formula & symmetry & system & functional & remark & result & expt. \\
\hline
AlBiSiS & P3m1 & - & sX-LDA & - & calculated minimum direct band gap 0.238 eV & - \\
CsNa2AgO2 & I4/mmm & - & MACE-MPA-0 (machine-learned potential) & - & bulk modulus B_0 31 GPa & - \\
Pb₂HgS₂Cl₂ & C2/m & (001) biaxial strain, ε = +3% & DFT-PBEsol & doubtful: it relaxed to a cell whose proportions differ from the given one's by over 8% & atomic volume 30 A^3/atom & - \\
Pb₂CdSnTe₄ & R3m & -1% [0001] uniaxial strain & DFT-HSE06 & - & axial stress under uniaxial loading (tensile positive) -0.411 GPa & - \\
BaCrS₂ & P4/nmm & parallel (FM) spin order & AM05 & - & calculated band-gap energy 0.0 eV & - \\
Ti₃Co₂Cu & P3̄m1 & - & LAK & doubtful & density of states within about 0.2 eV of the Fermi energy 0.490 states/eV per atom; spin polarisation in the vicinity of the Fermi level 48.39 %; maximum atom-resolved spin moment 1.651 μB & - \\
SnPt₂S₄Se₂ & P3m1 & - & DFT-HSE06 & doubtful: it includes the strain energy of another functional's geometry & E_f -0.4 eV atom⁻¹ & - \\
C20H18 & C2 & +3.6% biaxial strain in the (001) plane & r²SCAN+D3(BJ) & - & atomic volume 9 A^3/atom & unstrained C20H18 (C2): volume = 9.16 Å³/atom (130 K, diffraction) \\
Mn₂NiGaN & P4/mmm & - & r²SCAN-L & - & net magnetic moment μ 0.8 μB per atom & - \\
VZnGa & P6₃/mmc & - & DFT-r2SCAN & doubtful & atomic volume 14 A^3/atom & - \\
Hf6AlGa & P-6m2 & - & DFT-r2SCAN & - & density of states within about 0.2 eV of the Fermi energy 0.708 states/eV per atom & - \\
HfTiS₃Se & Cm & strained +5.4% in shear between [001] and [010] & evGW@r²SCAN & - & calculated minimum direct band gap 1.284 eV & - \\
MgZrPd₂ & Fm3̄m & - & DFT-r2SCAN & - & C44 48.83 GPa; Poisson's ratio (Hill) 0.366; longitudinal sound speed in the polycrystalline material 4.826 km/s; shear sound speed (polycrystalline) 2.221 km/s; Θ_D (elastic) 288.0 K & - \\
InB₃NP₃ & Pm & cell parameters taken from GaB₃NP₃ & DFT-r2SCAN & - & reflectivity at 589 nm 26.65 %; real part of the complex refractive index at 589 nm 3.058; extinction coefficient at 589 nm 0.456; real part of the complex refractive index at 193 nm 2.764; extinction coefficient at 193 nm 2.804 & - \\
RuPdP & F-43m & - & DFT-HSE06 & - & calculated band-gap energy 0.0 eV & - \\
tin(II) sulfide & Imm2 & +1% [001] uniaxial strain & vdW-DF3-opt1 & - & strain-induced change in total energy 0.438 meV/atom; axial stress under uniaxial loading (tensile positive) 0.603 GPa & - \\